Computed values

formula, space group, case, method, remark, result, observed
argutite (germanium dioxide), -, vacancy-As pair (V_{Ge}–As_{Ge}), PBE0, As_Ge–v_Ge can rearrange into a lower defect, E(2-/3-) - E_VBM 2.16 eV, -
Ca6TaO8, "Fm-3m, no. 225", -, r2SCAN, -, E_f -3.15 eV per atom, -
ordered W0.5Mo0.5Se2, "P-6m2, no. 187", antisite Se on the W sublattice, r2SCAN+rVV10 with HSE06 band edges, further charges may be stable, "zero-phonon energy for hole capture at a centre of charge -1 0.88 eV; relaxation energy E_rel (hole capture, initial charge -1) 0.03 eV; free-to-bound emission peak (radiative hole capture, initial q = -1) 0.85 eV; emission FWHM at 300 K for hole capture in charge state -1 0.09 eV", -
AgGaGeS4 (AGGS), "I-4, no. 82", "Al-for-Ge substitution, optimal growth conditions for forming the defect", r2SCAN with HSE06 band edges, further charges may be stable, energy of defect formation with the Fermi level at the gap centre 0.05 eV, -
Zr4C2TeSe, P-6m2, "(10-11) surface, ending in Zr over C and, on the other side, ending in Se over Zr and C", r2SCAN, -, mean specific surface energy 1.63 J m⁻²; mean tensile surface stress averaged over in-plane directions 1.5 N/m, -
DyCu2Ge2, "I4/mmm, no. 139", "(103) facet, outermost layer Cu, subsurface Ge", r2SCAN, -, work function φ 4.16 eV, -
Mg2SnGeN4, "Pmn2_1, no. 31", hole self-trapping, r2SCAN, -, stabilisation energy of the self-trapped state 0.19 eV; energy level above the valence band maximum 0.63 eV; lattice distortion energy 0.44 eV, -
Mg2GeO4 (magnesium orthogermanate), "Pnma, no. 62", "(010) facet, outermost layer half a plane of Mg, subsurface O, from the bulk band edges", HSE06, -, valence band maximum below the vacuum level 8.06 eV, -
Ag2MgSiS4, I-4, "Mg vacancy, in the growth that favours it most", r2SCAN with HSE06 band edges, further charges may be stable, energy of defect formation with the Fermi level at the gap centre 0.54 eV, -
WSe2 (tungsten diselenide), "P6_3/mmc, no. 194", "interstitial Mn diffusion, bulk 2H, charge state +2, unpaired electrons: 5", HSE06, -, E_mig within the (0 0 1) plane 0.79 eV, -
cobalt aluminate spinel, -, "(110) facet, outermost layer half a plane of Al, subsurface O", r2SCAN+U, -, displacement of surface aluminum atoms away from the middle of the slab -0.29 Å, -
Cu3VTeS3, "R3m, no. 160", "(0001) facet, outermost layer V, subsurface Te, from the bulk band edges", HSE06, -, valence band maximum below the vacuum level 4.34 eV, -
CaH2P2O7, C2/c, "(112) surface, ending in H over O, O, O and H", r2SCAN, -, surface energy per unit area 0.46 J m⁻², -
ZrO2 (zirconia), -, "vacancy-assisted diffusion of substitutional Nb on Zr sites, monoclinic, charge state -3", HSE06, this method missed its lab check, barrier height for migration in the [0 0 1] direction 3.19 eV, -
wurtzite aluminum arsenide, "P6_3mc, no. 186", "C-for-As substitution, optimal growth conditions for forming the defect", r2SCAN with HSE06 band edges, -, formation energy at the VBM for charge state 0 2.00 eV; formation energy at the VBM for charge state -1 2.10 eV, -
Ca4GeN4, "P2_1/c, no. 14", "antisite Ge on the N sublattice, reduced coordinates (0.4, 0.52, 0.61), position 4e", HSE06, further charges may be stable, E(3+/2+) - E_VBM 0.06 eV; E_CBM - E(3+/2+) 2.40 eV; E(2+/+) - E_VBM 0.57 eV; E_CBM - E(2+/+) 1.88 eV; E(+/0) - E_VBM 1.17 eV; E_CBM - E(+/0) 1.29 eV, -
α-tin monoxide, -, vacancy-K pair (V_{O}–K_{Sn}), r2SCAN, at or just beyond a band edge in HSE06, E(+/-) - E_VBM 0.42 eV, -
Y2AlSi2, Immm, -, r2SCAN, -, V/N 20.4 Å3/atom, volume = 20.17 Å³/atom (diffraction)
YIr3Ga2, "P6/mmm, no. 191", "(11-21) facet, outermost layer YIr2Ga2, subsurface Ir", r2SCAN, -, work function φ 4.45 eV, -
InSiO3, "P-31m, no. 162", N-for-O substitution, r2SCAN with HSE06 band edges, -, "E_ZPL (electron capture, initial charge 0) 2.30 eV; relaxation energy E_rel (electron capture, initial charge 0) 1.16 eV; avg. phonon energy (e⁻ capture at q = 0) 70 meV; Huang–Rhys factor S (lower bound, electron capture, q = 0) 16.7; classical ΔE_b for nonradiative electron capture at charge 0 0.28 eV; PL peak position for radiative electron capture by the 0 charge state 1.13 eV", -
ordered Mg0.5Hg0.5Se, "P3m1, no. 156", "F-for-Se substitution, Wyckoff 1b, x = 1/3, y = 2/3, z = 0.11, at the chemical potential limit most favourable to the defect", r2SCAN+rVV10 with HSE06 band edges, further charges may be stable, formation energy at the VBM for charge state +1 0.79 eV; formation energy at the VBM for charge state -1 2.89 eV, -
La2SiO5 (lanthanum oxyorthosilicate), "C2/c, no. 15", "Al-for-Si substitution, optimal growth conditions for forming the defect", r2SCAN with HSE06 band edges, -, formation energy at the VBM for charge state +1 2.07 eV; formation energy at the VBM for charge state 0 2.08 eV; formation energy at the VBM for charge state -1 3.37 eV, -
Cs2PdH4, P42/mnm, "(201) surface, ending in H over half a plane of Cs, H and Pd", r2SCAN+rVV10, -, displacement of surface hydrogen atoms away from the middle of the slab -0.12 Å, -
As2Se3 (arsenic triselenide), "Pnma, no. 62", "(100) facet, outermost layer Se, subsurface AsSe, from the bulk band edges", HSE06, -, valence band maximum below the vacuum level 5.48 eV, -
4H-silicon carbide, "P6_3mc, no. 186", "Cd-for-C substitution, Wyckoff 2b, x = 1/3, y = 2/3, z = 0.44, at the chemical potential limit most favourable to the defect", r2SCAN with HSE06 band edges, further charges may be stable, formation energy at the VBM for charge state +4 4.33 eV; formation energy at the VBM for charge state +3 4.88 eV; formation energy at the VBM for charge state +2 5.98 eV; formation energy at the VBM for charge state +1 7.54 eV; formation energy at the VBM for charge state 0 9.51 eV; formation energy at the VBM for charge state -1 12.27 eV, -
Mg2TaN3, "C2/m, no. 12", "antisite Mg on the Ta sublattice, optimal growth conditions for forming the defect", r2SCAN with HSE06 band edges, further charges may be stable, energy of defect formation with the Fermi level at the gap centre 1.34 eV, -
SrBi2O4, "C2/m, no. 12", "F-for-O substitution, most favourable growth environment for this defect, position 4i, (x, y, z) = (0.33, 0, 0.58)", r2SCAN+rVV10 with HSE06 band edges, -, formation energy at the VBM for charge state +1 -1.79 eV; formation energy at the VBM for charge state 0 1.46 eV; formation energy at the VBM for charge state -1 4.50 eV, -
Sr2Mn3Sb2O2, "I4/mmm, no. 139", "(118) facet, outermost layer half a plane of Mn, subsurface SrSb", r2SCAN, -, surface energy per unit area 0.75 J m⁻², -
(BaxSr1−x)2ZnWO6 (x = 0.25), "Fm-3m, no. 225", random mixed crystal, HSE06, "The cell didn't keep the structure that is given, since the atoms of one kind of site moved 0.25 Å together, so its values are those of a distorted form", energy gap to the conduction band edge at the Γ point 4.82 eV; bandgap E_g (VBM → CB at L) 4.95 eV, -
Ca5Ag3, "I4/mcm, no. 140", "(101) facet, outermost layer half a plane of Ca, subsurface Ca and Ag", r2SCAN, -, work function φ 2.73 eV, -
Ti2NbBi, "P4/mmm, no. 123", "(001) facet, outermost layer Ti, subsurface Nb", r2SCAN, -, work function φ 3.50 eV, -
BaGa2Si2O8, "C2/c, no. 15", "Cr-for-Ga substitution, 8f (0.13, 0.43, 0.89)", r2SCAN with HSE06 band edges, -, "zero-phonon energy for hole capture at a centre of charge 0 3.32 eV; relaxation energy E_rel (hole capture, initial charge 0) 1.54 eV; avg. phonon energy (h⁺ capture at q = 0) 82 meV; lower limit on the Huang–Rhys factor for hole capture by a center of charge 0 18.7; classical barrier for nonradiative hole capture in charge state 0 0.52 eV; free-to-bound emission peak (radiative hole capture, initial q = 0) 1.78 eV", -